First-principles data

Compound & Space group & System & Theory & Volume [Å^3/atom] & experimental value \\
\hline
Zr$_{5}$Ni$_{3}$ & P4/mmm & - & DFT-r2SCAN & 18 & - \\
MgNi$_{2}$Al & P6$_{3}$/mmc & - & MACE-MPA-0 (machine-learned potential) & 14 & - \\
Sn2BiSbTe5 & Cmc21 & - & PET-OMat-S (machine-learned potential) & 37 & - \\
MgO & Pm-3m & at 4 GPa & AFQMC & 9 & MgO (Fm-3m) at ambient pressure: volume = 9.35 Å³/atom (300 K, diffraction) \\